Simulation summary

## Cl₃CsGe (I-43m, no. 217)
r2SCAN+rVV10 results
E_f: -1.60 eV atom⁻¹

## Na4NiO3 (Cc), temperature: 300
r2SCAN+U results
remark: without scattering by spins
largest principal value of the r2SCAN+U BTE lattice thermal conductivity tensor at room temperature: 1.48 W m-1 K-1
average lattice thermal conductivity of the isotopically pure crystal at room temperature (BTE, r2SCAN+U): 1.39 W m-1 K-1
a-axis lattice thermal conductivity κ_lat at room temperature (r2SCAN+U, phonon BTE): 1.24 W m-1 K-1
b-axis lattice thermal conductivity κ_l at room temperature from Boltzmann transport theory at the r²SCAN+U level: 1.44 W m-1 K-1
phonon thermal conductivity in the c direction at room temperature from the BTE with r2SCAN+U force constants: 1.42 W m-1 K-1

## SnGeTe2 (R3m)
HSE06+D3 results
average volume per atom: 29.3 Å³/atom

## CaLaNa₆Te₂ (P4/nmm, no. 129), (112) surface
DFT-r2SCAN results
surface energy γ: 0.32 J/m^2

## AgScSe₂ (P-3m1, no. 164), carriers: holes
a thermal average over PBEsol's bands (fitted to HSE06's, with spin-orbit coupling) results
hole transport effective mass m*_σ from HSE06 bands: 0.326 m_e

## SiTe₃Y (R-3, no. 148)
HSE06+D3 results
wavenumber of the most intense Raman band calculated with HSE06: 121 1/cm
dS/dΩ of the strongest Raman line with ω > 50 cm⁻¹ (HSE06): 5632.8 10⁻⁹ per cm and steradian
total Raman scattering efficiency above 50 cm⁻¹ (HSE06, LO modes excluded): 13425.9 10⁻⁹ per cm and steradian
area of the most intense Raman band as a percentage of the total spectral area (HSE06): 42 %
highest Γ-point phonon frequency without LO–TO splitting (HSE06): 525 1/cm

## Cs₈In₁₀Zn (P4/nnc, no. 126)
DFT-r2SCAN results
electronic dielectric permittivity ε_el (r2SCAN meta-GGA): 9.93

## CsN₂V (Cmce, no. 64)
DFT-r2SCAN results
incompressibility: 29 GPa

## Ag₃CdIn₄ (R-3m, no. 166)
r2SCAN+rVV10 results
E_f: 0.02 eV atom⁻¹

## MoO3 (P-1)
DFT-HSE06 results
theoretical direct gap E_g^dir: 2.91 eV
theoretical band gap with SOC: 2.91 eV
experiment: MoO3 (orthorhombic alpha-MoO3, Pnma): smallest direct gap 3.2 eV (nanostructure, diffuse reflectance spectroscopy); MoO3 (α, orthorhombic): band gap 3.0 eV (bulk, approximate value)

## GeLu₂O₅ (C2/c, no. 15)
DFT-r2SCAN results
total magnetic moment per atom: 0.00 μB per atom

## Al₉F₃₆GaMgNiTl₂ (P-1, no. 2), (012) surface
DFT-r2SCAN results
remark: perhaps lowered by a distortion
surface energy γ: 0.83 J/m^2